Ti5Ga (Cmmm, orthorhombic); TM; mean density of states in a window of roughly ±0.4 eV centred on EF 1.245 states/eV per atom
Ba2CdWO6 (I4/m); DFT-PBEsol (remark: without LO-TO splitting); highest-frequency Γ mode without LO–TO splitting 815 cm⁻¹; vs experimental value: Ba2CdWO6 (Fm-3m): highest zone-centre phonon = 845 cm⁻¹ (powder, Raman)
CaPtAsN (P4/nmm, tetragonal); DFT-HSE06; mean density of states in a window of roughly ±0.2 eV centred on EF 0.358 states/eV per atom
NaHf2N3 (P-3m1), +1% biaxial strain in the (0001) plane, other dimensions held; vdW-DF3-opt2; lowest zone-centre optic mode frequency (negative when imaginary) 66.15 cm⁻¹
TiHf2NbC4 (Pmm2, orthorhombic); DFT (LDA); mean density of states in a window of roughly ±0.2 eV centred on EF 0.239 states/eV per atom
Ag2ZnSnS3Se (P1, triclinic); DFT-r2SCAN; mass density 5.023 g/cm³; ⟨dNN⟩ 2.416 Å; lattice parameter a 5.833 Å; unit-cell parameter b 5.924 Å; length of lattice vector c 6.867 Å; mean distance d_avg of the 4 nearest atoms from the Ag site 2.584 Å
BaSrMg4Ag6 (P6/mmm, hexagonal); mBEEF; mean density of states in a window of roughly ±0.4 eV centred on EF 0.455 states/eV per atom
In2SnF4 (I4/mmm, tetragonal); r²SCAN+rVV10; calculated Eg^dir 2.092 eV
La6InAgZn4 (I4/mmm, tetragonal), +2.4% uniaxial strain along [001]; DFT-r2SCAN; lowest zone-centre optic mode frequency (negative when imaginary) 27.26 cm⁻¹
ordered Hg0.25Cd0.75Te (Pmm2, orthorhombic); DFT-HSE06; calculated band-gap energy 1.1 eV; vs experimental value: Hg0.25Cd0.75Te (alloy, F-43m): optical gap = 1.03 eV (film, electrodeposited, annealed at 300 C, optical absorption)
MgLu2GeO6 (R3, rhombohedral), -2.4% biaxial strain in the (0001) plane; DFT-HSE06; calculated band-gap energy 6.3 eV
VIr2Rh (P4/mmm, tetragonal), +2% biaxial strain in the (110) plane, other dimensions held; BEEF-vdW; lowest zone-centre optic mode frequency (negative when imaginary) 74.78 cm⁻¹